Calculated properties

MgCdSe$_{2}$ (space group No. 59) by LDA => mean atomic volume 20.8 Å^3/atom
Zr3SSe5 (space group P3m1), at 2 GPa by r2SCAN+D3(BJ) => mean atomic volume 23.8 Å^3/atom
CH$_{2}$N$_{4}$ (space group No. 1) by HSE06+D3(BJ) => mean atomic volume 10.7 Å^3/atom
MnCr$_{2}$Se$_{4}$ (space group No. 2) by HISS (remark: doubtful) => mean atomic volume 20.7 Å^3/atom
MgTiIrAl (space group No. 216), (001)-plane biaxial strain: +2.4% by PBEsol => mean atomic volume 15.1 Å^3/atom
LiMgPtBi (space group No. 216) by HSE06 => mean atomic volume 18.2 Å^3/atom
TaTiGe2Si2 (space group C2) by PET-OMAD-S (machine-learned potential) => mean atomic volume 14.8 Å^3/atom
Mg$_{2}$Hg$_{4}$Se$_{5}$Te (space group No. 156) by PET-OMat-S (machine-learned potential) => mean atomic volume 30.5 Å^3/atom
Hf$_{2}$SnPtSe$_{8}$ (space group No. 10), uniaxially strained by +1.2% along [100] by r2SCAN+D3(BJ) => mean atomic volume 24.9 Å^3/atom
Sn$_{6}$SSe$_{4}$Te (space group No. 156) by PBEsol => mean atomic volume 26.5 Å^3/atom
VTa$_{2}$B$_{2}$ (space group No. 127) by PET-OMAD-S (machine-learned potential) => mean atomic volume 11.4 Å^3/atom
TiPtAl$_{2}$ (space group No. 123) by LDA => mean atomic volume 14.5 Å^3/atom
Ti$_{3}$MoC$_{4}$ (space group No. 166) by GFN1-xTB (tight binding) => mean atomic volume 10.0 Å^3/atom
Ga$_{3}$AlP$_{4}$ (space group No. 156) by optB86b-vdW => mean atomic volume 20.5 Å^3/atom
BaIrSiO$_{6}$ (space group No. 149), uniaxially strained by -2% along [11$\bar{2}$0] by HSE06 => mean atomic volume 13.6 Å^3/atom
In$_{4}$GaSb$_{5}$ (space group No. 44), (001)-plane biaxial strain: -2.4% by LDA => mean atomic volume 31.7 Å^3/atom
LaSc$_{2}$O$_{4}$I (space group No. 123) by SCAN (remark: doubtful: the cell isn't fully relaxed) => mean atomic volume 17.2 Å^3/atom
Al$_{3}$InTe$_{4}$ (space group No. 121) by LDA => mean atomic volume 27.3 Å^3/atom
CsAgTe (space group No. 187) by r2SCAN+SOC => mean atomic volume 37.8 Å^3/atom
GaCl$_{2}$I (space group No. 12), external pressure of 3 GPa by r2SCAN+D3(BJ) => mean atomic volume 28.0 Å^3/atom
MgMo2Rh3 (space group P4/mmm) by PBEsol => mean atomic volume 14.4 Å^3/atom
ZnAu (space group No. 166), 4/4 superlattice by r²SCAN => mean atomic volume 16.1 Å^3/atom [measured: ZnAu (Pm-3m): volume 15.58 Å³/atom (diffraction)]
Hf$_{6}$CdAg$_{5}$ (space group No. 35) by PET-OMat-S (machine-learned potential) => mean atomic volume 19.9 Å^3/atom
stannite Ag$_{2}$CdSnS$_{4}$ by PBEsol => mean atomic volume 23.6 Å^3/atom
Zr$_{4}$InO$_{2}$Se (space group No. 187) by r²SCAN => mean atomic volume 16.9 Å^3/atom
Ta$_{4}$PdPt$_{5}$ (space group No. 38) by MACE-MPA-0 (machine-learned potential) => mean atomic volume 16.3 Å^3/atom
Mg$_{4}$CdO$_{5}$ (space group No. 12) by PBEsol => mean atomic volume 10.1 Å^3/atom
GaAl$_{3}$N$_{4}$ (space group No. 38) by PET-OMAD-S (machine-learned potential) => mean atomic volume 10.7 Å^3/atom
NiMgGa (space group Amm2) by PET-OMat-S (machine-learned potential) => mean atomic volume 16.7 Å^3/atom
TaWCN (space group No. 187) by TPSS => mean atomic volume 10.8 Å^3/atom
CaLa2AlO (space group P4/mmm) by SCAN+rVV10 => mean atomic volume 24.3 Å^3/atom
TiZrCN (space group No. 160) by HSE06 => mean atomic volume 11.0 Å^3/atom